Computed values

We ran HSE on Hg₃Zn₃TeS₂Se₃ in P31m and found that its theoretical E_g is 0.96 eV.

As measured, InGaP2 (phase not stated) has a band gap of 1.83 eV (p-type). When CuAu-type InGaP₂ is calculated with PW91, the theoretical E_g is 0.95 eV.

Experiment gives GaTe0.5Se0.5 (alloy, monoclinic, C2/m) a band gap of 1.8 eV (nanostructure, photoluminescence). We ran r2SCAN+D3(BJ) on a 2D sheet of Ga₂TeSe in P6₃mc (4L) and found that its theoretical E_g is 0.63 eV.

As measured, bulk CaBi2 (Cmcm) has a band gap of 0 eV (a metal, no gap). When the CaBi₂(0 0 1) surface in Cmcm (slab thickness = 11.3 Å) is calculated with AM05, the theoretical E_g is 0.00 eV.